LaMnSi2 [Cmcm, no. 63] by PBEsol -> volume per atom 18 A^3/atom; vs measured: volume = 18.86 Å³/atom (293 K, diffraction)
MoPt3SSe4Te3 [Pm, no. 6] by MACE-MPA-0 (machine-learned potential) (remark: doubtful: it includes the strain energy of another functional's geometry) -> alloy formation enthalpy from the Pm parent compounds Mo4SSe4Te3 and Pt4SSe4Te3 55.11 meV per atom
CaPd2Ge2(1 0 0) slab [I4/mmm, no. 139], 6.5-Å-thick slab by MACE-MPA-0 (machine-learned potential) -> E_surf 0.9 J/m^2
TiMo3N4 [P-3m1, no. 164] by PET-OMAD-S (machine-learned potential) -> polycrystalline shear modulus in the Voigt-Reuss-Hill approximation 195.1 GPa, E_VRH 487.6 GPa, single-crystal elastic constant C11 536.1 GPa, single-crystal elastic constant C12 188.1 GPa, single-crystal elastic constant C13 204.3 GPa, single-crystal elastic constant C33 673.5 GPa
MgZn3O4 [P3m1, no. 156], neutral interstitial Zn, cell size N_atoms = 32 by BLYP -> theoretical largest spacing between adjacent energy levels near the Fermi level 0.663 eV, theoretical E_gap (HOMO-LUMO) 0.421 eV; vs measured: Mg0.25Zn0.75O (alloy, wurtzite, P63mc): band gap = 3.8 eV (film, 300 K, optical absorption)
InGaAs2(11-20) slab [P3m1, no. 156], 8.3-Å-thick slab by PBE (remark: doubtful: it includes the strain energy of another functional's geometry) -> E_surf 0.4 J/m^2
HgZn5Se6 [Pm, no. 6], neutral Se vacancy (site 3 of 6), supercell size: 24 atoms, reference: pure elements by MACE-MPA-0 (machine-learned potential) -> energy of formation 3.7 eV
CdHfO3 [R3c], (11-20) surface, 11.0 Å film by PBEsol -> ⟨dNN⟩ 2.048 Å, geometric slab thickness excluding atomic radii 10.07 Å, minimum distance between any two atoms 1.932 Å
La2Pt3AuSnSi3 [P1, no. 1] by PET-OMat-S (machine-learned potential) -> volume per atom 20 A^3/atom
cubic trihafnium tetranitride [I-43d, no. 220], neutral N vacancy, N-rich limit, 28-atom supercell by r2SCAN -> energy of formation 3.9 eV
MgO [Fm-3m], (001) surface, 8.5 Å film by PBE+D4 -> EA 1.6 eV; vs measured: MgO (Fm-3m): electron affinity = 1.2 eV
Fe2GeO4 [Fd-3m] by r2SCAN -> total magnetic moment per atom 1.1 Bohr magnetons per atom